NaSnAs in P63mc; r²SCAN; E_f -0.38 eV per atom
Al3 Ni6 Si1 in R3m, rhombohedral; r²SCAN; E_f -0.53 eV per atom
manganese monoboride in I41/amd, tetragonal; r²SCAN; E_f -0.46 eV per atom; vs experimental value: MnB (orthorhombic, Pnma): formation enthalpy -75.3 kJ/mol (298.15 K)
sodium ditungstate in Cm, monoclinic; r2SCAN+U; E_f -2.23 eV per atom; vs experimental value: Na2W2O7 (Cmce): formation enthalpy -2485 kJ/mol
Cl6 Fe1 Li1 Tl2 in P21/c, monoclinic; r2SCAN+U+rVV10; E_f -1.33 eV per atom
Po6 Rb1 Sn2 Tl1 in P1, triclinic; r²SCAN; E_f -0.26 eV per atom
Pb3 Zr5 in P63/mcm, hexagonal; GGA-PBE; E_f -0.26 eV per atom; vs experimental value: formation enthalpy -404 kJ/mol (give or take 0.032, by direct synthesis calorimetry)
Cl4 Te3 Zr2 in Cm, monoclinic; r2SCAN+rVV10; E_f -1.54 eV per atom
Ni4ZnIn in Amm2; r²SCAN; E_f -0.08 eV per atom
C2 Mo2 V1 in Cmcm, orthorhombic; r²SCAN; E_f -0.23 eV per atom
Fe6GaAl in P4/mmm; r²SCAN; E_f -0.15 eV per atom
Ca5As2Te in I4/mcm; GGA-PBE; E_f -1.12 eV per atom
Cl6 Mo1 Rb3 in R-3, rhombohedral; r2SCAN+U; E_f -1.90 eV per atom
Br1 F2 O1 P1 in Pnma, orthorhombic; r2SCAN+rVV10; E_f -2.05 eV per atom
Hf1 K2 Sb2 in Ibam, orthorhombic; r²SCAN; E_f -0.61 eV per atom
S1 Sm2 Te2 in Ibam, orthorhombic; GGA-PBE; E_f -1.61 eV per atom
Cs4 K2 Ni2 O7 in P-1, triclinic; r2SCAN+rVV10; E_f -1.30 eV per atom
yttrium oxybromide in P4/nmm, tetragonal; vdW-DF3-opt2; E_f -3.10 eV per atom
Hf2CBr2 in R-3m; r2SCAN+rVV10; E_f -1.39 eV per atom
Au3 Pb1 Rb3 Te1 in R3m, rhombohedral; r2SCAN+rVV10; E_f -0.48 eV per atom
Bi4 Mn4 Ni1 in P63/mmc, hexagonal; r²SCAN; E_f 0.02 eV per atom
beta-BaZn2P2; r²SCAN; E_f -0.82 eV per atom
As1 Co1 Fe2 in P4/mmm, tetragonal; r²SCAN; E_f -0.01 eV per atom
K3Cr4O8 in R-3m; GGA-PBE; E_f -1.85 eV per atom